Calculations on LaBiAl2O6 (P4/nbm) with DFT-PBE yield a directionally averaged hole effective mass (harmonic mean) of 1.035 m_e, an ω_max(Γ) of the simulation cell of 722.4 cm-1 and a total energy with respect to the I-42m-ordered phase of 3.720 meV/atom.

With vdW-DF-C09, we obtain for BaSrHf2O6 (Imm2) a V/N of 14 Å³ per atom.

Calculations on Mo5B6 (Cmmm) (+2% biaxial strain in the (010) plane) with PET-OMat-S (machine-learned potential) yield an E_strain of 12.14 meV/atom and an average in-plane normal stress (+ tensile, − compressive) of 10.04 GPa.

With PBE+D3(BJ), we obtain for trigonal tellurium (P3121) (+1% strain applied along the [1-100] axis) (remark: without LO-TO splitting) a highest-frequency Γ mode without LO–TO splitting of 128 cm-1. When unstrained Te (crystalline tellurium (helical chains), P3121) is measured, the highest zone-centre phonon is 144 cm⁻¹ (Raman spectroscopy).